Calculations on Nb₂Pd₅Pt₅ in C2/m, no. 12 with DFT-r2SCAN yield a formation energy from the elements of -0.50 eV/atom. With r2SCAN+U, we obtain for Fe₂₁O₂₃ in P1, no. 1 a formation energy from the elements of -1.47 eV/atom. Calculations on LiO₄SiY in P2₁/c, no. 14 with DFT-r2SCAN yield a formation energy from the elements of -3.27 eV/atom. With HSEsol, we obtain for Cu₂S₄SiZn in Pmn2₁, no. 31 a formation energy from the elements of -0.73 eV/atom. With r2SCAN+U, we obtain for Ca₃FeMgNaO₁₄Si₄ in P1, no. 1 a formation energy from the elements of -3.05 eV/atom. With DFT-PBEsol, we obtain for Sn₃Te₄ in R3̄m, no. 166 a formation energy from the elements of -0.22 eV/atom. With DFT-r2SCAN, we obtain for AgLi₃ in Pmmn, no. 59 a formation energy from the elements of -0.12 eV/atom. With DFT-HSE06, we obtain for O₃SrZr in Cmcm, no. 63 a formation energy from the elements of -3.41 eV/atom. Measurements on O3SrZr (orthorhombic perovskite, Pnma) find a formation enthalpy of -1768 kJ/mol (powder, 298.15 K, emf third-law analysis combined with binary oxide data). Calculations on LiO₆ScSi₂ clinopyroxene in C2/c, no. 15 with DFT-r2SCAN yield a formation energy from the elements of -3.17 eV/atom. Calculations on Al₂Te₆Zn₃ in C2, no. 5 with r2SCAN+rVV10 yield a formation energy from the elements of -0.54 eV/atom. Calculations on YNiSb in F-43m with DFT-r2SCAN yield a formation energy from the elements of -0.99 eV/atom. Calculations on Sc₂Se₃ in Fddd, no. 70 with r2SCAN+rVV10 yield a formation energy from the elements of -1.98 eV/atom. Calculations on F₅NaTe in Pnma, no. 62 with r2SCAN+rVV10 yield a formation energy from the elements of -2.55 eV/atom. Calculations on ZrTiC in Imma with DFT-r2SCAN yield a formation energy from the elements of -0.71 eV/atom. With r2SCAN+U, we obtain for pyroxene CaGe₂NiO₆ a formation energy from the elements of -2.16 eV/atom. With DFT-r2SCAN, we obtain for HfMoNb₂ in F4̄3m, no. 216 a formation energy from the elements of 0.04 eV/atom.